First-principles data

crystal; space group; functional; volume [Å³ per atom]; lab value
Al2Ga2PdGe; R3m; DFT (PBEsol); 18.2; -
MgAl2TiN4; P-6m2; DFT (PBE); 11.1; -
TaAlPb2O6; Fm-3m; MACE-MPA-0 (machine-learned potential); 12.5; -
Sn6CuAg5; R-3; DFT (PBEsol); 21.8; -
cubic CsO4Cl; F-43m; PBE+D3(BJ); 20.4; volume 21.01 Å³/atom (diffraction)
Sc2Ge2Se2S3; P3m1; rVV10; 22.5; -
Cd2SeTe; P3m1; SevenNet-0 (machine-learned potential); 33.1; -
Re4S3Se2Te3; Cm; PBE+D3(BJ); 19.9; -
Al3P2As; P3m1; MACE-MPA-0 (machine-learned potential); 21.5; -
BiSb3Se4Te2; Pm; PET-MAD-S 1.6+D3(BJ) (machine-learned potential); 29.3; -
Al2NiTa; I-4m2; DFT (PBE); 14.8; -
CdRbCl3; Pm-3m; SevenNet-l3i5+D3(BJ) (machine-learned potential); 28.5; CdRbCl3 (Pnma): volume 26.90 Å³/atom (diffraction)